Rh5Zn (space group P4/mmm) by SevenNet-0 (machine-learned potential) => minimum optical phonon frequency ω_min at the Γ point (imaginary modes negative) 59.39 cm^-1
1T-NbSe2 (space group P-3m1) by rVV10 => cell volume per atom 23 Å³ per atom [measured: NbSe2 (P-6m2): volume = 22.24 Å³/atom (diffraction)]